DFT results

## α-BeCl<sub>2</sub> (Ibam, #72), +4.5% uniaxial strain along [001]
rev-vdW-DF2 results
V/N: 22 Å^3/atom
experiment: unstrained BeCl2 (Ibam): volume 22.58 Å³/atom (diffraction)

## Pb4CdSnTe6 (P-3m1)
PBE results
directionally averaged hole effective mass (harmonic mean): 0.182 mₑ
Voigt–Reuss–Hill shear modulus: 15.67 GPa
VRH-averaged elastic modulus E: 41.58 GPa
C11: 59.95 GPa
C12: 29.94 GPa

## SrCa2Cr2O7 (Cmcm)
PBE+U results
maximum site-projected spin moment: 2.040 μ_B

## Mn<sub>3</sub>AlC (Pm-3m, #221), at 2.5 GPa
PBE results
net magnetic moment μ: 0.8 μ_B/atom
experiment: Mn3AlC (Pm-3m) at ambient pressure: saturation moment per atom 0.726 μB (powder, 77 K, Faraday balance)

## RhCo (R-3m), -3% biaxial strain in the (11-20) plane
PBEsol results
electronic DOS in a window of about ±0.2 eV centered on the Fermi energy: 1.261 states/eV per atom
average Fermi velocity: 3.569 10⁵ m/s
spin polarization near E<sub>F</sub>: -12.59 %
maximum site-projected spin moment: 1.584 μ_B
mean in-plane stress σ<sub>∥</sub> (positive = tensile): -17.14 GPa

## HgZnTe2 (R3m)
PET-OMat-S+D3(BJ) (machine-learned potential) results
V/N: 32 Å^3/atom

## Hf2Zr2C3N (R-3m), +0.5% biaxial strain in the (0001) plane
PET-OMat-S (machine-learned potential) results
strain energy: 0.986 meV atom⁻¹
mean in-plane stress σ<sub>∥</sub> (positive = tensile): 2.467 GPa

## GdAu<sub>4</sub>Al<sub>8</sub>Si (I4/mmm, #139)
PBE+U results
net magnetic moment μ: 0.0 μ_B/atom

## B2 YZn (Pm-3m)
r2SCAN results
V/N: 23 Å^3/atom
experiment: volume 22.56 Å³/atom (diffraction)

## CrGe2S3 (Immm), +1.2% uniaxial strain along [001]
PBEsol results
net magnetic moment μ: 0.7 μ_B/atom

## Bi<sub>2</sub>O<sub>2</sub>Se (I4/mmm, #139), at 3 GPa
LDA results
directionally averaged hole effective mass (harmonic mean): 0.472 mₑ
experiment: Bi2O2Se (I4/mmm) at ambient pressure: hole mass 2.41 m_e (single crystal, longitudinal, ARPES)

## PbZn<sub>2</sub>Ge<sub>2</sub> (I4/mmm, #139)
SevenNet-0 (machine-learned potential) results
V/N: 21 Å^3/atom

## TiCl2 (P-3m1), at 0.5 GPa
PBE+D3(BJ) results
cell parameter a: 3.234 angstrom
c lattice constant: 6.197 angstrom
crystal density: 3.514 g cm⁻³
mean distance to the closest neighbouring atom: 2.458 angstrom
distance from chlorine to the closest atom in its first coordination shell: 2.458 angstrom
maximum distance from Cl to its first-shell neighbors: 2.458 angstrom
experiment: TiCl2 (C6, P-3m1) at ambient pressure: density 3.13 g/cm³; TiCl2 (P-3m1) at ambient pressure: a = 3.561, c = 5.875 Å

## TlGaPAs (Pmm2, #25), +0.75% biaxial strain in the (001) plane
PBEsol results
V/N: 25 Å^3/atom

## TiGe<sub>2</sub>O<sub>6</sub> (C222, #21)
PBE+U results
V/N: 18 Å^3/atom

## Cd<sub>4</sub>Mg<sub>4</sub>Te<sub>7</sub>Se (P3m1, #156)
PBEsol results
directionally averaged hole effective mass (harmonic mean): 0.295 mₑ

## ZrTiO4 (I-4m2), -2.4% uniaxial strain along [110]
r2SCAN+rVV10 results
calculated E<sub>gap</sub>: 2.7 eV
experiment: unstrained ZrTiO4 (alloy, Pbcn): band gap 3.65 eV (diffuse reflectance at room temperature)

## cubic perovskite YAlO<sub>3</sub>, at 2.5 GPa
PBEsol results
V/N: 10 Å^3/atom
experiment: YAlO3 (P63/mmc) at ambient pressure: volume 12.34 Å³/atom (diffraction)

## IF3 (Cmc21)
LDA results
remark: doubtful
V/N: 16 Å^3/atom

## Pb2RuSnO6 (P4/mmm)
r2SCAN results
remark: doubtful: it includes the strain energy of another functional's geometry
formation energy: -1.3 eV/atom

## CdI2-type HfS<sub>2</sub>, -0.5% biaxial strain in the (0001) plane
r2SCAN results
calculated minimum direct band gap: 2.139 eV

## CaSrTi<sub>2</sub>O<sub>6</sub> (P4mm, #99)
PBEsol results
remark: doubtful: it includes the strain energy of another functional's geometry
formation energy: -3.2 eV/atom

## rock salt ZnSe
PBEsol results
C44: 37.05 GPa
ν (Hill average): 0.296
aggregate compressional wave velocity V<sub>P</sub>: 4.557 km/s
polycrystalline shear wave velocity: 2.454 km/s
Debye temperature derived from elastic moduli: 309.2 K
experiment: ZnSe (F-43m): Poisson's ratio 0.28 (polycrystal, CVD), longitudinal speed of sound 4.37 km/s, transverse speed of sound 2.46 km/s, Debye temperature 271 K

## SrAl2HfO6 (I-42m)
MACE-MPA-0 (machine-learned potential) results
remark: without LO-TO splitting
top zone-centre optical mode: 745 cm-1

## α-Fe
LAK results
net magnetic moment μ: 2.7 μ_B/atom
experiment: saturation moment per atom 2.2 μB (bcc)

## Sn<sub>2</sub>GeSiO<sub>6</sub> (R3, #146)
PBEsol results
calculated E<sub>gap</sub>: 2.0 eV

## Cd3SSeTe (P3m1)
PBE+D3(BJ) results
remark: doubtful: it includes the strain energy of another functional's geometry
formation energy: -0.5 eV/atom

## InGa<sub>2</sub>As<sub>3</sub> (P6<sub>3</sub>mc, #186)
PBE results
Voigt–Reuss–Hill shear modulus: 31.74 GPa
VRH-averaged elastic modulus E: 79.84 GPa
C11: 98.50 GPa
C12: 36.73 GPa
C13: 25.10 GPa
C33: 123.7 GPa

## Cr<sub>2</sub>Tl (I4/mmm, #139), -3% biaxial strain in the (001) plane
PBE results
electronic DOS in a window of about ±0.2 eV centered on the Fermi energy: 0.996 states/eV per atom
average Fermi velocity: 2.781 10⁵ m/s
strain energy: 11.41 meV atom⁻¹
mean in-plane stress σ<sub>∥</sub> (positive = tensile): -4.044 GPa

## simple cubic Sn
PBEsol+D3(BJ) results
V/N: 27 Å^3/atom
experiment: Sn (I41/amd): volume 27.06 Å³/atom (298 K, diffraction)

## Ge<sub>3</sub>Si<sub>3</sub>N<sub>8</sub> (Pm, #6), +1% uniaxial strain along [100]
PBE results
strain energy: 0.877 meV atom⁻¹
σ (uniaxial, tension positive): 2.527 GPa

## NaH (Fm-3m, #225)
PBE results
directionally averaged hole effective mass (harmonic mean): 1.486 mₑ